DFT results

formula & space group & method & result & measured \\
\hline
MoSi2-type Ni$_2$Ta & - & r²SCAN & width of the energy range where the principal components of Re ε differ in sign 0.00 eV; interband ε$_2$ averaged over 800–2500 nm 12 & - \\
hexagonal SnZrCo$_2$ & P6$_3$/mmc & r²SCAN & volume 16.2 Å³ per atom & SnZrCo2 (Fm-3m): volume 15.13 Å³/atom (diffraction) \\
monoclinic Ni(NH$_3$)$_2$C$_2$O$_4$ & C2/c & r2SCAN+U+rVV10 & hole mass along the b-axis 3.4 mₑ; m$_h$* at 18° from [101] 3.7 mₑ; m$_h$* at 10° from [10−1] 9.3 mₑ & - \\
monoclinic RuNiMo & P2$_1$/m & r²SCAN & second-order elastic constant C$_{11}$ 448 GPa; second-order elastic constant C$_{12}$ 172 GPa; second-order elastic constant C$_{13}$ 222 GPa; second-order elastic constant C$_{22}$ 484 GPa; second-order elastic constant C$_{23}$ 196 GPa; second-order elastic constant C$_{33}$ 401 GPa & - \\
orthorhombic RbP$_7$ & Pbcm & r2SCAN+rVV10 & Rb 4p orbital occupancy per atom 6.0; centroid of the occupied Rb 4p PDOS (E$_{VBM}$ = 0) -11.48 eV; P 3p orbital occupancy per atom 3.4; centroid of the occupied P 3p PDOS (E$_{VBM}$ = 0) -4.00 eV & - \\
Ca3Ir4Ge4 & I-43m & r²SCAN & nearest-neighbour Ir–Ge distance 2.34 angstrom; nearest-neighbour Ca–Ge distance 3.11 angstrom & - \\
orthorhombic MnLa$_3$O$_6$ & Cmc2$_1$ & r2SCAN+U & second-order elastic constant C$_{44}$ 36.4 GPa; second-order elastic constant C$_{55}$ 45.5 GPa; second-order elastic constant C$_{66}$ 33.0 GPa & - \\
tetragonal ZnFe$_4$ & I4/m & r²SCAN & color coordinate L* 78; CIELAB red-green coordinate a* 2; colour coordinate b* 3; C*$_{ab}$ 3 & - \\